With DFT (PBE), we obtain for In2AsSb (space group P3m1) (+2% biaxial strain in the (0001) plane) (remark: without LO-TO splitting) a highest zone-center phonon frequency of 189 cm-1.
With PET-OMat-S (machine-learned potential), we obtain for Sn3Ag2 (space group P-3m1, no. 164) (remark: doubtful: it relaxed to a cell whose proportions differ from the given one's by over 8%; without LO-TO splitting) a highest zone-center phonon frequency of 108 cm-1.
Calculations on SrN2 (space group I4/mmm) (on the lattice of CaN2) with rev-vdW-DF2 (remark: without LO-TO splitting) yield a highest zone-center phonon frequency of 1596 cm-1.
With DFT (PBEsol), we obtain for InAlPAs (space group R3m) (remark: without LO-TO splitting) a highest zone-center phonon frequency of 377 cm-1.
With DFT (PBE), we obtain for LaB6 (space group Pm-3m, no. 221) (shear strain of +3% between the [110] and [001] directions) (remark: without LO-TO splitting) a highest zone-center phonon frequency of 1259 cm-1. In the lab, unstrained LaB6 (Pm-3m) shows a highest zone-centre phonon of 1258 cm⁻¹ (A1g, highest Raman-active mode, Raman scattering).
With Stillinger-Weber (force field), we obtain for a 2D form of ordered W0.5Mo0.5S2 (+2% in-plane biaxial strain) (remark: without LO-TO splitting) a highest zone-center phonon frequency of 498 cm-1.
Calculations on Sr2Ag2CTe (space group P-6m2) with PET-OMat-S (machine-learned potential) (remark: without LO-TO splitting) yield a highest zone-center phonon frequency of 204 cm-1.
Calculations on Mo4CP2 (space group P-62m, no. 189) with SevenNet-l3i5 (machine-learned potential) (remark: without LO-TO splitting) yield a highest zone-center phonon frequency of 523 cm-1.
Calculations on Ti4CN3 (space group Pm-3m) with GFN1-xTB (tight binding) (remark: without LO-TO splitting) yield a highest zone-center phonon frequency of 531 cm-1.
With DFT (PBEsol), we obtain for ordered Sn0.5Si0.5O2 (space group Cmmm, no. 65) (lattice parameters set to GeSiO4 values) (remark: without LO-TO splitting) a highest zone-center phonon frequency of 1020 cm-1.
Calculations on Au3Co (space group Pm-3m, no. 221) with PET-OMat-S (machine-learned potential) (remark: not the ground state; without LO-TO splitting) yield a highest zone-center phonon frequency of 152 cm-1.
Calculations on ordered CuSe0.5Te0.5 (space group P-6m2, no. 187) (+0.8% [0001] uniaxial strain) with DFT (LDA) (remark: without LO-TO splitting) yield a highest zone-center phonon frequency of 196 cm-1.
With Stillinger-Weber (force field), we obtain for HgZn5S6 (space group P3m1, no. 156) (remark: without LO-TO splitting) a highest zone-center phonon frequency of 465 cm-1.
With DFT (r2SCAN), we obtain for B3 AlP (+3.6% [110] uniaxial strain) (remark: without LO-TO splitting) a highest zone-center phonon frequency of 438 cm-1. Measurements on unstrained AlP (F-43m) find a zone-centre TO phonon of 54.6 meV, or 440 cm⁻¹ (300 K).
With MACE-MPA-0 (machine-learned potential), we obtain for TeMoO6 (space group P4mm) (remark: without LO-TO splitting) a highest zone-center phonon frequency of 851 cm-1.
With DFT (PBEsol), we obtain for BeCd5S3Se3 (space group P3m1, no. 156) (remark: without LO-TO splitting) a highest zone-center phonon frequency of 589 cm-1.
With PET-OMat-S (machine-learned potential), we obtain for Cr2Mo2CN3 (space group P3m1, no. 156) (remark: without LO-TO splitting) a highest zone-center phonon frequency of 685 cm-1.
With PBE+D3(BJ), we obtain for Al2Cu (space group I4/mmm, no. 139) (remark: without LO-TO splitting) a highest zone-center phonon frequency of 297 cm-1.
Calculations on InGaN2 (space group P3m1) (+2% biaxial strain in the (0001) plane, other dimensions held) with GFN1-xTB (tight binding) (remark: without LO-TO splitting) yield a highest zone-center phonon frequency of 444 cm-1.
With revPBE+D3(BJ), we obtain for wurtzite AlAs (+2% equibiaxial strain in (0001)) (remark: without LO-TO splitting) a highest zone-center phonon frequency of 367 cm-1. In the lab, unstrained AlAs (zinc blende, F-43m) shows a highest zone-centre phonon of 363 cm⁻¹ (Raman).
With PET-MAD-S 1.6+D3(BJ) (machine-learned potential), we obtain for ferroelectric TaLiO3 (space group R3c, no. 161) (+1.5% [11-20] uniaxial strain, lateral dimensions fixed) (remark: without LO-TO splitting) a highest zone-center phonon frequency of 907 cm-1.
Calculations on wurtzite CdSe (space group P63mc) (+3% uniaxial strain along [11-20]) with DFT (PBE) (remark: without LO-TO splitting) yield a highest zone-center phonon frequency of 173 cm-1.
Calculations on ordered Ba0.5Ca0.5NbO3 (space group P4/mmm, no. 123) with MACE-MPA-0 (machine-learned potential) (remark: without LO-TO splitting) yield a highest zone-center phonon frequency of 620 cm-1.
Calculations on HfZrO4 (space group P-4m2) with DFT (PBEsol) (remark: without LO-TO splitting) yield a highest zone-center phonon frequency of 656 cm-1.